DFT results

When ordered Mg$_{0.875}$Zn$_{0.125}$ in I4/mmm is calculated with r²SCAN, the volume per atom is 21.3 Å^3/atom.
When CoMgF$_{5}$ in Immm is calculated with r²SCAN+U, the mean Bader effective charge Q$_{B}$ of Mg is 1.82 e, the mean Bader effective charge Q$_{B}$ of Co is 2.04 e and the mean Bader effective charge Q$_{B}$ of F is -0.77 e.
We ran r²SCAN on La3AlTiS7 in P63 and found that its La magnetic moment is 0.05 μB and its Ti magnetic moment is 1.22 μB.
When CH7F5N6O2S in P-1 is calculated with r²SCAN+rVV10, the volume per atom is 9.3 Å^3/atom. When it is measured, the volume is 10.11 Å³/atom (293 K, diffraction).
We ran r²SCAN on BiAg$_{2}$LaO$_{2}$S$_{2}$ in P4mm and found that its bismuth 6s occupation number per atom is 1.8, its centre of gravity of the occupied Bi 6s states with respect to the top of the valence band is -9.25 eV, its bismuth 6p occupation number per atom is 1.4, its centre of gravity of the occupied Bi 6p states with respect to the top of the valence band is -4.16 eV, its oxygen 2p occupation number per atom is 4.8 and its centre of gravity of the occupied O 2p states with respect to the top of the valence band is -3.14 eV.
When FrAsCl$_{6}$ in C2/c is calculated with r²SCAN+rVV10, the mean Bader atomic volume of francium is 40.1 Å^3, the mean Bader atomic volume of arsenic is 9.6 Å^3 and the mean Bader atomic volume of chlorine is 29.5 Å^3.
We ran r²SCAN+rVV10 shifted to the HSE06 gap on TiLi$_{3}$NaSe$_{4}$ in P$\bar{4}$3m and found that its optical absorption edge at 10 μm⁻¹ (direct transitions only) is 3.65 eV, its direct-transition absorption coefficient α(589 nm) is 0.00 per μm and its maximum theoretical PV efficiency for a 0.5-micrometer-thick absorber (direct absorption only) is 1.1 %.
We ran r²SCAN on the 121Sb nuclear gamma resonance (NGR) spectrum of RuSb$_{2}$O$_{6}$ in P4$_{2}$/mnm and found that its Sb Mössbauer isomer shift with respect to InSb is 4.80 mm/s, its signed quadrupole coupling constant (QCC) of Sb is 1.75 mm/s, its EFG tensor eigenvalue V$_{zz}$ for Sb is -3.99 ×10²¹ V/m² and its antimony electric field gradient (EFG) asymmetry parameter is 0.89.
When YbRbSb in P4/nmm is calculated with r²SCAN+rVV10, the electron density-of-states effective mass is 1.1 m₀, the N$_{C}$ (300 K) is 2.9e+19 per cm³, the energy separation to the next conduction band is 0.00 eV and the energy separation ΔE to the next valence band is 0.00 eV.
We ran r²SCAN on Zr2Ge in I4/mmm and found that its K$_{0}$ is 124 GPa.
When RbAs$_{2}$Cl$_{8}$ in C2/m is calculated with HSE, the calculated bandgap energy is 1.11 eV.
We ran r²SCAN on Cu$_{2}$Ir$_{2}$Ni$_{7}$ in P$\bar{1}$ and found that its 3d-projected local density of states at the Fermi level per eV per nickel atom is 0.96, its 5d-projected local density of states at the Fermi level per eV per iridium atom is 0.99 and its 3d-projected local density of states at the Fermi level per eV per copper atom is 0.25.
When Bi2AsSe in R-3m is calculated with r²SCAN+rVV10, the (ρλ)_max (worst transport axis) is 14.0 ×10⁻¹⁶ Ω m².
When Sn$_{2}$Rh$_{2}$Ba in P2$_{1}$/c is calculated with r²SCAN, the NN Rh–Sn separation is 2.56 Å and the NN Ba–Rh separation is 3.35 Å.
We ran HSE on HfY$_{3}$Tl$_{3}$S$_{8}$ in R$\bar{3}$m and found that its calculated lowest direct bandgap is 1.80 eV, its calculated electronic band gap E$_{g}$ with SOC included is 1.75 eV and its calculated minimum vertical band gap in the presence of SOC is 1.75 eV.
We ran r²SCAN on Cu$_{2}$CaF$_{6}$ in I4/mmm and found that its basal-plane hole effective mass is 1.3 m₀.